DFT results

We ran r2SCAN on Ni₄Sb₃S₅ in R3 and found that its mean atomic volume is 16.8 Å³/atom.

We ran PBEsol on WP in P6₃/mmc and found that its bulk modulus B0 is 258 GPa.

We ran r2SCAN on InSc₂N₃ in P3m1 and found that its computed band gap is 2.22 eV.

When K₂TaBiO₆ in Amm2 is calculated with rVV10 (remark: doubtful), the DOS within ~0.2 eV of EF is 0.139 states/eV per atom.

When Ta₃V₈W in R3m (-1.2% biaxial strain in the (0001) plane) is calculated with PBE, the DOS within ~0.4 eV of EF is 0.809 states/eV per atom, the strain energy is 3.604 meV/atom and the mean in-plane stress σ∥ (positive = tensile) is -3.487 GPa.

When 4H-SiC (+1.5% biaxial strain in the (0001) plane) is calculated with LDA, the mean atomic volume is 10.4 Å³/atom. Experiment gives unstrained SiC (24-layer polytype, R3m) a volume of 10.37 Å³/atom (diffraction).

When Ba₂OFCl in Cmme is calculated with SevenNet-l3i5 (machine-learned potential) (remark: without LO-TO splitting), the highest optical phonon frequency at Γ is 431 cm-1.

We ran LDA on In₂Al₄As₄BiP in P3m1 (at 1.5 GPa) and found that its computed band gap is 0.00 eV.

When MgY₂S₄ in P-6m2 is calculated with PBE, the bulk modulus B0 is 53 GPa.

When Ge₇Sn₃ in Imm2 is calculated with r2SCAN (remark: doubtful: it includes the strain energy of another functional's geometry), the ΔHf is 0.04 eV/atom.

When WCu in Cmme is calculated with LDA, the avg. NN distance rNN is 2.491 angstrom, the lattice parameter along the a axis is 3.258 angstrom, the unit-cell parameter b is 4.103 angstrom, the c-axis length is 7.995 angstrom and the mean bond length between the Cu site and its 14 nearest neighbours is 2.722 angstrom.

We ran LDA on LiNbO2 in P63/mmc (remark: doubtful) and found that its conduction-band effective mass is 1.72 m_e.

When Mg₂FeH₆ in Fm-3m is calculated with PBEsol, the ΔHf is -0.38 eV/atom. Experiment gives Mg2FeH6 (Fm-3m) a formation enthalpy of -232.2 kJ/mol.

We ran SevenNet-0 (machine-learned potential) on Sr₂ZrSnO₆ in C2/m and found that its wavenumber of the lowest-lying optical phonon at the Brillouin zone centre (negative if imaginary) is 74.64 cm-1.

We ran PBE on AlI₃O₉ in P6₃ and found that its mean atomic volume is 14.8 Å³/atom.

We ran LDA on WMo₂Al in Ama2 (-1.2% uniaxial strain along [001]) and found that its DOS within ~0.2 eV of EF is 0.440 states/eV per atom.

We ran PBE on MgZnO₂ in P-4m2 (at 4 GPa) and found that its computed band gap is 2.10 eV. Measurements on Mg0.5Zn0.5O (alloy) find a band gap of 4.5 eV (film).

We ran PBEsol on HfWO₅ in Amm2 and found that its ΔHf is -2.64 eV/atom.

We ran PBEsol on HfTiO₄ in I-4m2 (+2.4% biaxial strain in the (001) plane) and found that its out-of-plane strain normal to (001) is -2.952 %.

When SMoO₆ in P4/mbm is calculated with r2SCAN, the computed band gap is 0.15 eV.

When Ba₂CaMoO₆ in Fm-3m (-3% biaxial strain in the (001) plane) is calculated with HSE06@PBE, the computed band gap is 3.85 eV.

We ran GFN1-xTB (tight binding) on TiO₂-II in Pbcn and found that its mean atomic volume is 9.2 Å³/atom. In the lab, TiO2 (P42/mnm) shows a volume of 10.41 Å³/atom (diffraction).

When BaS in P6₃/mmc (started as wurtzite) is calculated with vdW-DF-cx, the ΔHf is -2.23 eV/atom. When BaS (Fm-3m) is measured, the formation enthalpy is -460.2 kJ/mol (298.15 K).

When MgZn₇Te₈ in Pm is calculated with SevenNet-l3i5 (machine-learned potential), the G_VRH is 17.56 GPa and the E_VRH is 46.33 GPa.